DFT results

Calculations on ordered Zr0.75Ti0.25N (space group Pm-3m) with PBEsol yield a ΔHf of -1.91 eV/atom. Measurements on BP (F-43m) find a formation enthalpy of -115.5 kJ/mol (298 K, fluorine combustion calorimetry). With MS2, we obtain for BP (space group P63/mmc) a ΔHf of 0.89 eV/atom. With rSCAN, we obtain for Ga2AlP2Sb (space group Cm) (remark: doubtful: it includes the strain energy of another functional's geometry) a ΔHf of -0.44 eV/atom. With MS2, we obtain for BeZnS2 (space group P3m1) (remark: doubtful: it includes the strain energy of another functional's geometry) a ΔHf of -0.97 eV/atom. Measurements on CsCdCl3 (6-layer polytype, P63/mmc) find a formation enthalpy of -873 kJ/mol (powder, 298.1 K, solution calorimetry). With r2SCAN, we obtain for cubic CsCdCl3 (space group Pm-3m) a ΔHf of -1.77 eV/atom. With PBE, we obtain for TiSnC2 (space group P-4m2) (remark: doubtful: it includes the strain energy of another functional's geometry) a ΔHf of 0.35 eV/atom. Calculations on TaMo2 (space group P-3m1) with LDA yield a ΔHf of -0.13 eV/atom. With r2SCAN, we obtain for ordered W0.25Mo0.75N (space group P-6m2) a ΔHf of -0.48 eV/atom. Calculations on YLiGe (space group P63mc) with r2SCAN yield a ΔHf of -0.81 eV/atom. Calculations on Ti2CSn MAX phase with PBEsol yield a ΔHf of -0.83 eV/atom. With optB88-vdW, we obtain for Zr3CN2 (space group I4/mmm) (remark: doubtful: it includes the strain energy of another functional's geometry) a ΔHf of -1.74 eV/atom. Calculations on NiCuAl2 (space group P4/mmm) with r2SCAN yield a ΔHf of -0.47 eV/atom.